{"formula": "Ta2NbN3", "sg": "P-6", "xc": "PET-OMAD-S (machine-learned potential)", "atomic volume [Å³/atom]": 11.3}
{"formula": "Au3Na", "sg": "Fm-3m", "xc": "r²SCAN", "atomic volume [Å³/atom]": 18.2}
{"formula": "Cd4Se2TeS", "sg": "Pm", "xc": "Stillinger-Weber (force field)", "atomic volume [Å³/atom]": 28.4}
{"formula": "MgZnNi4O8", "sg": "I-4", "xc": "SevenNet-0 (machine-learned potential)", "atomic volume [Å³/atom]": 10.3}
{"formula": "half-Heusler PtMgSb", "xc": "GGA-PBE", "atomic volume [Å³/atom]": 21.3}
{"formula": "SnSiGe2", "sg": "R3m", "xc": "MACE-MPA-0 (machine-learned potential)", "atomic volume [Å³/atom]": 25.3}
{"formula": "TiHfMg2O6", "sg": "R3m", "xc": "GGA-PBE", "atomic volume [Å³/atom]": 13.1}
{"formula": "Ga2AlAs3", "sg": "P3m1", "xc": "PET-OMat-S (machine-learned potential)", "atomic volume [Å³/atom]": 23.7}
{"formula": "InScF6", "sg": "R-3", "xc": "r²SCAN", "atomic volume [Å³/atom]": 15.3}
{"formula": "Ge2Sb2SeSTe3", "sg": "Cm", "xc": "GGA-PBEsol", "atomic volume [Å³/atom]": 27.9}
{"formula": "zinc-blende AlP", "sg": "F-43m", "xc": "GGA-PBEsol", "atomic volume [Å³/atom]": 20.4}
{"formula": "Zn2SiO4", "sg": "Pbam", "xc": "rigid-ion Morse (force field)", "atomic volume [Å³/atom]": 9.2, "experimental value": "Zn2SiO4 (R-3): volume 12.42 Å³/atom (diffraction)"}
{"formula": "rock-salt SrTe", "sg": "Fm-3m", "xc": "r²SCAN", "atomic volume [Å³/atom]": 37.6}
{"formula": "Zr4PbSnBa2O12", "sg": "Amm2", "xc": "r²SCAN", "atomic volume [Å³/atom]": 14.7}
{"formula": "K2S", "sg": "Fm-3m", "xc": "r²SCAN", "atomic volume [Å³/atom]": 33.9, "experimental value": "volume 33.65 Å³/atom (diffraction)"}
{"formula": "BaCr2As2", "sg": "I4/mmm", "xc": "GGA-PBEsol", "remark": "not the ground state", "atomic volume [Å³/atom]": 20.4}
{"formula": "gamma-CuI", "sg": "F-43m", "xc": "LDA", "atomic volume [Å³/atom]": 25.1, "experimental value": "volume 27.74 Å³/atom (diffraction)"}
{"formula": "VTaO5", "sg": "P2_1/m", "xc": "PET-OMAD-S+D3(BJ) (machine-learned potential)", "atomic volume [Å³/atom]": 12.6, "experimental value": "VTaO5 (Pnma): volume 16.19 Å³/atom (diffraction)"}
{"formula": "HfZrC2", "sg": "P4/mmm", "xc": "PET-OMAD-S (machine-learned potential)", "atomic volume [Å³/atom]": 12.5}
{"formula": "PbSiCS", "sg": "R3m", "xc": "PET-MAD-S 1.6+D3(BJ) (machine-learned potential)", "atomic volume [Å³/atom]": 21.7}
{"formula": "LiSrB3S6", "sg": "Cc", "xc": "GGA-PBE", "atomic volume [Å³/atom]": 21.8, "experimental value": "volume 20.75 Å³/atom (diffraction)"}
{"formula": "rutile GeO2", "sg": "P4_2/mnm", "xc": "GGA-PBE", "atomic volume [Å³/atom]": 9.8, "experimental value": "volume 9.23 Å³/atom (diffraction)"}
{"formula": "Pt3Ti3Ge2Si", "sg": "I-4m2", "xc": "GGA-PBE", "atomic volume [Å³/atom]": 17.6}
{"formula": "Zn5S3Te2", "sg": "C2", "xc": "GGA-PBEsol", "atomic volume [Å³/atom]": 22.3}
{"formula": "RbKCs6Br4I4", "sg": "C2/m", "xc": "PBEsol+D3(BJ)", "atomic volume [Å³/atom]": 45.5}
{"formula": "Ga3In2As3Sb2", "sg": "Cm", "xc": "GGA-PBE", "atomic volume [Å³/atom]": 28.5}
{"formula": "Zr2CN", "sg": "P4/mmm", "xc": "GGA-PBEsol", "atomic volume [Å³/atom]": 12.3}
{"formula": "GeScInSe4", "sg": "I-4m2", "xc": "PET-OMAD-S (machine-learned potential)", "atomic volume [Å³/atom]": 23.5}
{"formula": "MgZnSe2", "sg": "P63mc", "xc": "SevenNet-l3i5 (machine-learned potential)", "atomic volume [Å³/atom]": 25.4}
{"formula": "CrVO4-type VInO4", "xc": "GGA-PBE", "atomic volume [Å³/atom]": 14.2, "experimental value": "volume 13.53 Å³/atom (diffraction)"}
{"formula": "Al3GaAs2P2", "sg": "Pm", "xc": "PBE+D3", "atomic volume [Å³/atom]": 21.9}
{"formula": "AuPdSn2", "sg": "P-3m1", "xc": "PET-OMat-S (machine-learned potential)", "atomic volume [Å³/atom]": 22.2}